Calculated properties

With PBE, we obtain for Fe2CoMn (space group R3m) (-1% biaxial strain in the (0001) plane) (remark: doubtful) a lattice parameter a of 2.460 Å, a unit-cell edge length c of 24.52 Å, a crystal density of 8.744 g cm⁻³, an average nearest-neighbour interatomic distance of 2.446 Å, a shortest center-to-vertex distance in the Mn coordination polyhedron of 2.431 Å and a longest Mn–X distance (X = first-shell neighbor) of 2.485 Å. Calculations on SbGaSe2Te (space group Pm) with PBE+D3(BJ) yield a lattice parameter a of 6.909 Å, a unit-cell parameter b of 3.914 Å, a unit-cell edge length c of 9.636 Å, a crystal density of 6.246 g cm⁻³, an average nearest-neighbour interatomic distance of 2.743 Å and a conventional-cell β of 103.2 °. With PBEsol, we obtain for Ru2RhCo (space group Pmm2) (+2% biaxial strain in the (001) plane) a lattice parameter a of 2.719 Å, a unit-cell parameter b of 4.247 Å, a unit-cell edge length c of 4.509 Å, a crystal density of 11.61 g cm⁻³, an average nearest-neighbour interatomic distance of 2.593 Å and a shortest center-to-vertex distance in the Co coordination polyhedron of 2.587 Å. Calculations on Li3Al2 (space group R-3m) with r2SCAN yield a lattice parameter a of 4.439 Å, a crystal density of 1.546 g cm⁻³, an average nearest-neighbour interatomic distance of 2.720 Å and a shortest center-to-vertex distance in the Al coordination polyhedron of 2.700 Å. Experimentally, it has a = 4.508, c = 14.259 Å. With PBE, we obtain for MoRe (space group Pm-3m, #221) (at 16 GPa) a lattice parameter a of 3.087 Å, a crystal density of 15.92 g cm⁻³ and an average nearest-neighbour interatomic distance of 2.674 Å. With PBEsol, we obtain for Y₂ScInN₄ (space group Cm, #8) (biaxially strained by +1% in the (001) plane) a lattice parameter a of 11.13 Å, a unit-cell parameter b of 3.377 Å, a unit-cell edge length c of 5.736 Å, a crystal density of 6.148 g cm⁻³, an average nearest-neighbour interatomic distance of 2.301 Å and a shortest center-to-vertex distance in the In coordination polyhedron of 2.333 Å. With r2SCAN, we obtain for Sn₃Ge₄Te₇ (space group C2/m, #12) (biaxially strained by -1.5% in the (010) plane) a lattice parameter a of 18.64 Å, a unit-cell parameter b of 4.370 Å, a unit-cell edge length c of 10.51 Å, a crystal density of 6.444 g cm⁻³, an average nearest-neighbour interatomic distance of 2.992 Å and a shortest center-to-vertex distance in the Ge coordination polyhedron of 2.941 Å. Calculations on B₄AlSbAs₄ (space group Cm, #8) with PBE yield a lattice parameter a of 18.73 Å, a unit-cell parameter b of 3.577 Å, a unit-cell edge length c of 5.135 Å, a crystal density of 4.928 g cm⁻³, an average nearest-neighbour interatomic distance of 2.143 Å and a conventional-cell β of 105.7 °. With PBE, we obtain for VCoP (space group Pnma) a lattice parameter a of 5.857 Å, a unit-cell parameter b of 3.507 Å and a unit-cell edge length c of 6.684 Å. With PBE, we obtain for CrNiSi (space group Pnma, #62) a lattice parameter a of 5.803 Å, a unit-cell parameter b of 3.627 Å and a unit-cell edge length c of 6.886 Å. Measurements on it find a = 5.667, b = 3.613, c = 6.887 Å (powder, Guinier X-ray diffraction, on the paper's own axes). Calculations on TbV₂Fe₁₀ (space group Immm, #71) with PBE yield a lattice parameter a of 4.674 Å, a unit-cell parameter b of 8.436 Å and a unit-cell edge length c of 8.512 Å. Calculations on V₅Ga₂Sn (space group Fmmm, #69) with PBE yield a lattice parameter a of 4.825 Å, a unit-cell parameter b of 13.95 Å and a unit-cell edge length c of 14.16 Å. Calculations on Ge₃Si₇ (space group R3m, #160) (at 6 GPa) with PBE yield a lattice parameter a of 3.847 Å, a unit-cell edge length c of 47.07 Å, a crystal density of 3.423 g cm⁻³, an average nearest-neighbour interatomic distance of 2.341 Å, a shortest center-to-vertex distance in the Si coordination polyhedron of 2.320 Å and a longest Si–X distance (X = first-shell neighbor) of 2.374 Å. Calculations on GeSiO₄ (space group P2₁, #4) with PBE yield a lattice parameter a of 5.064 Å, a unit-cell parameter b of 5.100 Å, a unit-cell edge length c of 7.135 Å, a crystal density of 2.969 g cm⁻³, an average nearest-neighbour interatomic distance of 1.685 Å and a conventional-cell β of 90.28 °. With r2SCAN, we obtain for Ti₃NbSi₂Ge₂ (space group Pmmm, #47) (at 16 GPa) a lattice parameter a of 3.537 Å, a unit-cell parameter b of 4.280 Å, a unit-cell edge length c of 7.435 Å, a crystal density of 6.462 g cm⁻³, an average nearest-neighbour interatomic distance of 2.555 Å and a shortest center-to-vertex distance in the Ti coordination polyhedron of 2.530 Å. With PBEsol, we obtain for a sheet of Bi₃SbSe₂Te₄ a lattice parameter a of 4.234 Å, a unit-cell parameter b of 7.349 Å, an average nearest-neighbour interatomic distance of 2.962 Å, an out-of-plane distance between the outermost atoms of 7.350 Å, a shortest center-to-vertex distance in the Se coordination polyhedron of 2.844 Å and a longest Se–X distance (X = first-shell neighbor) of 2.872 Å.